Task: estimate the GGA-PBEsol result for WMoN<sub>2</sub> (P3m1) ([0001] axis strained uniaxially by +0.75%).
Answer: lattice constant a 2.895 Å, lattice constant c 6.358 Å, density 11.07 g/cm³, mean distance to the nearest neighbour 1.988 Å, shortest distance from N to its first shell of neighbours 1.977 Å and longest distance from N to its first shell of neighbours 2.059 Å

Q: What does B3LYP give for Cs2PdI6 (Fm-3m)?
A: The calculated band gap is 0.94 eV.

Q: What does SevenNet-l3i5 (machine-learned potential) give for Mg8S7Se (P3m1) (+1% uniaxial strain along [1-100], other dimensions held)?
A: The energy relative to the unstrained cell is 0.619 meV/atom and the uniaxial stress, positive in tension is 0.840 GPa.

Task: estimate the HSE result for LaYO<sub>3</sub> (R-3c).
Answer: calculated smallest direct gap 5.787 eV

Task: estimate the PW91 result for cubic perovskite SrFeO3 (Pm-3m) (no spin) (remark: doubtful).
Answer: density of states within about 0.4 eV of the Fermi level 1.233 states/eV per atom

Q: What does GGA-PBEsol give for KNaFeF<sub>4</sub> (I4mm) (+2% [001] uniaxial strain, lateral dimensions fixed)?
A: The calculated band gap is 0.31 eV.

Q: What does MACE-MPA-0 (machine-learned potential) give for TaNbMo<sub>2</sub>Ni<sub>12</sub> (Pmm2) ((001) plane strained biaxially by -1.5%)?
A: The volume is 11.9 Å³/atom.

Task: estimate the MACE-MPA-0+D3(BJ) (machine-learned potential) result for α-MgCl2 (R-3m) (at 2 GPa) (remark: without LO-TO splitting).
Answer: highest zone-center phonon 332 cm-1

Q: What does LAK give for WMo (Cmmm) (+0.75% biaxial strain in the (010) plane)?
A: The volume is 16.6 Å³/atom.

Q: What does r²SCAN give for Bi2O2Te (I4/mmm)?
A: The lattice constant a is 3.992 Å, the lattice constant c is 12.79 Å, the density is 9.409 g/cm³ and the mean distance to the nearest neighbour is 2.564 Å.
As measured, it has a = 3.98, c = 12.7 Å (tetragonal layered).

Q: What does HSE06@PBE give for MgZnO<sub>2</sub> (R3m) (ε<sub>biax</sub> = +3% in the (0001) plane, all other strains zero)?
A: The calculated smallest direct gap is 3.143 eV.
When MgZnO2 (alloy, P63mc) is measured, the band gap is 4.5 eV (film).

Task: estimate the MACE-MPA-0 (machine-learned potential) result for Cd2Zn3SeTe4 (R3m).
Answer: shear modulus (Hill average) 17.02 GPa, Young's modulus (Hill average) 45.00 GPa, Poisson's ratio (Hill average) 0.322, longitudinal speed of sound in a polycrystal 3.475 km/s, transverse speed of sound in a polycrystal 1.779 km/s and elastic Debye temperature 188.4 K